Simulation summary

MnFe3 (No. 123) | PW91 | magnetic moment: 1.77 μB/atom
FeNi2Nb4As8 (No. 115) | PBE | magnetic moment: 0.08 μB/atom
Ba2HfMnO6 (No. 123) | HSE06 (remark: not the ground state) | magnetic moment: 0.30 μB/atom
Na2MgV2O7 (No. 113) | r2SCAN | magnetic moment: 0.00 μB/atom
Mn3Si (No. 221) | LDA | magnetic moment: 1.12 μB/atom
MnPtAs (No. 216), moments aligned ferromagnetically | LDA | magnetic moment: 1.33 μB/atom
Li2NiCo3O8 (No. 160), under 6 GPa | PBE | magnetic moment: 0.07 μB/atom
FeCl2 (No. 166), -0.75% (0001) biaxial strain | rev-vdW-DF2 | magnetic moment: 1.33 μB/atom; vs lab value: unstrained FeCl2 (R-3m): saturation moment per atom = 1.467 μB (single crystal, in a saturating field, 4.2 K, saturation magnetisation above the metamagnetic transition)
FeCo3 (P4/mmm), +2% biaxial strain in the (001) plane, other dimensions held | rev-vdW-DF2 | magnetic moment: 1.83 μB/atom
MgFeO3 (No. 148), +2% (0001) biaxial strain | PBE | magnetic moment: 0.40 μB/atom
CdMnTe2 (No. 8), -1.5% (001) biaxial strain | PBEsol0 | magnetic moment: 0.00 μB/atom
CoCu3 (No. 194) | SCAN | magnetic moment: 0.42 μB/atom
CuAlCr4S8 (F-43m), +1.5% biaxial strain in the (001) plane, other dimensions held | r2SCAN | magnetic moment: 0.86 μB/atom
CaCoCO2 (No. 123) | PBE | magnetic moment: 0.05 μB/atom
TiCrN2 (No. 166) | PBEsol | magnetic moment: 0.51 μB/atom
PbFe2O4 (No. 40) | MS2 (remark: not the ground state) | magnetic moment: 1.43 μB/atom
ReSSe (No. 44) | PBE | magnetic moment: 0.09 μB/atom
Cr4OS3Cl4 (No. 25) | LDA | magnetic moment: 1.00 μB/atom
RuCo4Cu (C2/m), -1.2% uniaxial strain along [100] | PBE | magnetic moment: 1.00 μB/atom
ordered MnSe0.25Te0.75 (No. 99) | optB88-vdW (remark: not the ground state) | magnetic moment: 0.75 μB/atom
Ce2TeS (P4/mmm), -0.5% biaxial strain in the (100) plane | PBEsol (remark: doubtful) | magnetic moment: 0.31 μB/atom
V2STe2 (No. 187), moments aligned ferromagnetically | optB86b-vdW | magnetic moment: 0.24 μB/atom
MnCd4S5 (No. 156) | PBEsol | magnetic moment: 0.50 μB/atom
CoZnTe2 (No. 160) | PBE | magnetic moment: 0.48 μB/atom